Computed values

[DFT-r2SCAN] Gd3RuO7 (Cmc21, No. 36): K_0 = 133 GPa
[DFT-r2SCAN] Th5PSe4 (I4/mmm, No. 139): K_0 = 107 GPa
[DFT-r2SCAN] Nowotny–Juza lithium zinc nitride: mean atomic volume = 9.6 Å³/atom [expt.: volume 9.67 Å³/atom (diffraction)]
[DFT-r2SCAN] Na2MgSiO4 (Pc): mean atomic volume = 12.6 Å³/atom [expt.: volume 12.65 Å³/atom (diffraction)]
[r2SCAN+rVV10] Cu2BeI4 (I-42m): shear modulus G = 15 GPa, elastic modulus (E) = 39 GPa
[DFT-HSE06] Sr6P3N (R-3, No. 148): calculated energy gap = 1.55 eV
[DFT-PBEsol] TiV5 (C2/m, No. 12): calculated energy gap = 0.00 eV
[r2SCAN+rVV10] dicesium sodium yttrium hexachloride (Cs2NaYCl6) (Fm-3m, No. 225): magnetization M = 0.00 Bohr magnetons per atom
[DFT-r2SCAN] Hf3SnO8 (P1, No. 1), (11-1) face: surface energy γ = 1.38 J/m²
[r2SCAN+rVV10] Sr2Cu(OH)6 (P21/c) (remark: the magnetic order is undecided): magnetization M = 0.00 Bohr magnetons per atom
[DFT-r2SCAN] TlAuS2 (P4/mbm, No. 127): shear modulus G = 12 GPa, elastic modulus (E) = 33 GPa
[r2SCAN+U] Gd2Mo3O12 (C2/c): energy by which the lowest altermagnetic ordering is favored over its best non-AM competitor = 0.0 meV per magnetic atom